Computed values

CdGa$_4$P$_4$Se in Cm, monoclinic
functional: DFT (PBEsol)
remark: doubtful: it relaxed to a cell whose proportions differ from the given one's by over 8%
direction-averaged hole mass m$_h$ (harmonic mean): 0.225 m₀

Zn2Si2P3Sb in C2
functional: DFT (LDA)
computed E$_g$^dir: 0.828 eV

Cu$_3$CS$_4$ in I$\bar{4}$2m, tetragonal, -1% uniaxial deformation along [001]
functional: r2SCAN+D3(BJ)-ATM
V/N: 15.1 Å³/atom

Nb3GeO6 in P6322, +0.8% biaxial strain in the (0001) plane
functional: SevenNet-l3i5 (machine-learned potential)
V/N: 14.0 Å³/atom

NaZnPbSb in F$\bar{4}$3m, cubic
functional: MACE-MPA-0 (machine-learned potential)
single-crystal elastic constant C11: 31.34 GPa
single-crystal elastic constant C12: 31.92 GPa
single-crystal elastic constant C44: 5.71 GPa

Co2Cu2In2BiSb in P1
functional: DFT (r2SCAN)
density of states within about 0.4 eV of the Fermi energy: 0.546 states/eV per atom

magnesium sesquicarbide in Pnnm, orthorhombic
functional: DFT (PBEsol)
strong-absorption onset (α = 10 μm⁻¹): 2.921 eV
R(589 nm): 24.03 %
RI at 589 nm: 2.923
extinction coefficient k at 589 nm: 0.000
RI at 193 nm: 1.849
extinction coefficient k at 193 nm: 0.835

C$_{10}$H$_9$NO$_2$ in P2$_1$, monoclinic, under 2 GPa pressure
functional: HSE06+D3(BJ)
computed electronic band gap: 3.70 eV

TiAgB in P$\bar{3}$m1, trigonal
functional: DFT (r2SCAN)
V/N: 13.2 Å³/atom

C$_4$H$_6$Cl$_{10}$Si$_4$ in P$\bar{1}$, triclinic, under 2 GPa pressure
functional: r2SCAN+D3(BJ)
V/N: 16.4 Å³/atom
experimental value: C4H6Cl10Si4 (P-1) at ambient pressure: volume = 18.94 Å³/atom (293 K, diffraction)

MgPb$_2$Sn$_2$Se$_5$ in R3m, rhombohedral, in the MgPb$_2$Sn$_2$S$_5$ lattice
functional: DFT (r2SCAN)
computed electronic band gap: 0.00 eV

Ba$_2$BiSbO$_6$ in Cm, monoclinic
functional: DFT (r2SCAN)
unit-cell parameter a: 10.39 angstrom
lattice parameter b: 6.023 angstrom
length of lattice vector c: 10.73 angstrom
crystal density: 7.329 g cm⁻³
mean nearest-neighbor separation: 2.180 angstrom
lattice angle β of the conventional cell: 108.8 deg

Hf$_2$Nb$_2$Ge$_3$ in C2/m, monoclinic
functional: PET-MAD-S 1.6 (machine-learned potential)
E$_{form}$: -0.43 eV per atom

In$_2$Al$_2$NAs$_3$ in Amm2, orthorhombic, strained +6.75% in shear between [100] and [001]
functional: WC
computed electronic band gap: 0.00 eV

CdSc$_2$Zr in P4/mmm, tetragonal
functional: DFT (r2SCAN)
crystal density: 5.315 g cm⁻³
mean nearest-neighbor separation: 3.119 angstrom
unit-cell parameter a: 3.297 angstrom
length of lattice vector c: 8.434 angstrom
Cd-site bond length averaged over the 12 nearest neighbours: 3.162 angstrom

MnNi$_6$Cd in P$\bar{6}$m2, hexagonal
functional: PET-OMat-S (machine-learned potential)
E$_{form}$: 0.04 eV per atom

GaSCl in R3m
functional: HSE06+BSE
lowest direct exciton binding energy: 0.467 eV
optical gap (lowest bright exciton): 3.463 eV
n$_{BSE}$(589 nm): 2.256

Ta7Cu6 in R-3m, +0.5% biaxial strain in the (0001) plane
functional: PET-MAD-S 1.6 (machine-learned potential)
energy relative to the unstrained structure: 0.876 meV atom⁻¹
half-trace of the in-plane stress tensor (compression negative): 1.831 GPa

Sr$_2$Cu$_2$ZrSe$_5$ in C2/m, monoclinic, +1.5% uniaxial deformation along [010]
functional: hybrid DFT (HSE06)
computed E$_g$^dir: 0.927 eV

CaZnBiSb in I4/mmm, tetragonal
functional: DFT (LDA)
density of states within about 0.2 eV of the Fermi energy: 0.219 states/eV per atom

Sc$_9$Al$_3$O$_2$ in P$\bar{3}$m1, trigonal, -2.4% uniaxial deformation along [11$\bar{2}$0]
functional: MACE-MPA-0 (machine-learned potential)
V/N: 18.2 Å³/atom

IrRhSi$_2$ in P2$_1$/m, monoclinic, (010) biaxial strain, ε = -0.5%
functional: OFR2
energy relative to the unstrained structure: 0.563 meV atom⁻¹
half-trace of the in-plane stress tensor (compression negative): -1.478 GPa

ordered Ba$_{0.25}$Ca$_{0.75}$O in Cmmm, orthorhombic
functional: rigid-ion Morse (force field)
V/N: 15.2 Å³/atom

LiP$_2$VS$_6$ in P2/c, monoclinic
functional: rev-vdW-DF2
remark: not the ground state
V/N: 19.4 Å³/atom

PdAuCu$_3$ in C2/c, monoclinic, strained +1.5% in shear between [010] and [100]
functional: DFT (LDA)
density of states within about 0.2 eV of the Fermi energy: 0.301 states/eV per atom

CsCl-type ZnY
functional: PET-OMat-S (machine-learned potential)
remark: without LO-TO splitting
ω$_{max}$(Γ): 137 1/cm

RuCo$_3$Ag in R3m, rhombohedral
functional: PET-OMat-S (machine-learned potential)
V/N: 13.0 Å³/atom

AgCu in P21/m, +1.5% uniaxial strain along [001]
functional: DFT (PBEsol)
V/N: 14.1 Å³/atom

Pb$_2$HgSe$_2$Cl$_2$ in C2/m, monoclinic
functional: hybrid DFT (HSE06)
remark: doubtful: it relaxed to a cell whose proportions differ from the given one's by over 8%
V/N: 35.0 Å³/atom

Pb$_3$Ge$_2$Sn in I$\bar{4}$m2, tetragonal
functional: DFT (PBEsol)
density of states within about 0.2 eV of the Fermi energy: 0.261 states/eV per atom

Cd4SSeTe2 in Fmm2
functional: PBEsol+D3
remark: doubtful: it includes the strain energy of another functional's geometry
relative energy vs. Pmm2 ordering: -0.600 meV atom⁻¹

GdAgOS in P4/nmm, tetragonal
functional: PBEsol+U+SOC
conduction-band effective mass: 0.24 m₀